DFT results

formula  space group  case  functional  result  experiment
alpha-lithium aluminate  R3̄m  neutral O vacancy (VO)  hybrid DFT (HSE06)  change in total supercell magnetisation on introducing a vacancy 0.00 μB  -
Al2V3O8  P43212  -  DFT (r2SCAN)  bulk modulus K 182 GPa  -
InNa₃Sb₂  Ibam  -  r²SCAN+rVV10  mean atomic volume 29.4 Å³ per atom  InNa3Sb2 (P21/c): volume = 28.38 Å³/atom (diffraction)
Cu4TiTe4  P-43m  interstitial H  r²SCAN, against HSE06's band edges  donor energy level below the bottom of the conduction band 1.11 eV; acceptor level above the VBM 0.56 eV; ionisation energy of the defect's deepest level with respect to the closer band edge 0.56 eV  -
CaAl₂O₄ (monocalcium aluminate)  Cmcm  (110) surface plane  DFT (r2SCAN)  non-dissociative CH₄ adsorption energy with the r2SCAN functional -0.22 eV  -
SnInCu₈Y₂  P4̄m2  (201) surface plane  DFT (r2SCAN)  specific surface energy 1.32 J m⁻²  -
W₃TeSe₅  Cm  -  r²SCAN+rVV10  mean atomic volume 21.6 Å³ per atom  -
CsSi3BP4  P1  -  hybrid DFT (HSE06)  calculated smallest direct band-gap energy E_g,dir 2.23 eV; calculated E_g (with SOC) 2.14 eV  -
BaTi₅O₁₁ (barium pentatitanate)  P2₁/c  -  DFT (r2SCAN)  G-modulus 71 GPa; E-modulus 183 GPa  -
Cs4SrHgF8  P4/mbm  -  DFT (r2SCAN)  magnetization M 0.00 μB/atom  -
Sc₇C₅  C2/m  -  r²SCAN+rVV10  bulk modulus K 131 GPa  -
Al₈Re₉Si₁₀  I4mm  temperature: 1600  PET-MAD, by classical dynamics  linear thermal expansivity α averaged over 300–1600 K in MD with a foundation potential 8.7 10⁻⁶/K  -